tetragonal TiPbO3 (No. 99) by HSEsol -> average volume per atom 13 A^3/atom [experiment: volume = 12.68 Å³/atom (298 K, diffraction)]
monoclinic TaInO4 by LAK -> calculated band-gap energy 4.4 eV
TbFeO3 (Pnma) by BLYP -> ε_∞ 11.7 [experiment: electronic permittivity = 4.79 (orthorhombic perovskite, single crystal, along b, 300 K, infrared reflectivity fit)]
marcasite-type RuP2 (No. 58) by B3LYP -> lattice constant a 5.144 Å, cell length b 5.962 Å, c lattice constant 2.936 Å [experiment: a = 5.117, b = 5.891, c = 2.871 Å (diffraction, on the paper's own axes)]